DFT results

Within r²SCAN, Na2Sn(BO3)2 (R-3) is found to have an electron DOS effective mass of 0.52 m_0, an effective density of states in the conduction band at 300 K of 9.3e+18 per cm³, a gap to the next-higher conduction band of 2.40 eV, a mh* of 4.8 m_0, a valence band DOS mass of 9.9 m_0 and a NV (300 K) of 7.8e+20 per cm³.
mullite-type Ga2Fe2Bi2O9 was studied in r2SCAN+U shifted to the HSE06 gap, where its energy at which direct absorption first reaches 1 per micrometre equals 3.78 eV, its calculated absorption onset relative to the band gap equals 0.62 eV, its energy at which direct absorption first reaches 10 per micrometre equals 4.15 eV, its optical absorption coefficient for vertical transitions at a wavelength of 589 nm equals 0.00 per μm and its ideal solar cell efficiency η (thickness L = 0.5 μm, direct absorption) equals 0.5 %.
Within r2SCAN+rVV10, rhombohedral RhS2Br12 (No. 166) is found to have a density of states at the Fermi level of 0.58 per eV per atom.
monoclinic Ba2NpO10P2 (No. 12) was studied in r2SCAN+U, where its average QTAIM charge of Ba equals 1.71 e, its average QTAIM charge of Np equals 2.92 e, its average QTAIM charge of P equals 3.86 e and its average QTAIM charge of O equals -1.41 e.
monoclinic WK2Cl4F2 (No. 12) was studied in r2SCAN+U+rVV10, where its abs(m_spin) on W (SOC) equals 0.85 μB.
Experiment gives MgNaF3 (orthorhombic perovskite, Pnma) a bulk modulus of 81 GPa (powder, XRD equation of state). cubic MgNaF3 was studied in r²SCAN, where its B0 equals 79 GPa.
Within r²SCAN, cubic Ga5La3O12 (No. 230) is found to have a B0 of 161 GPa.
Within r2SCAN+rVV10, orthorhombic SnMgBaS4 (No. 43) is found to have a volume of 27 Å3/atom.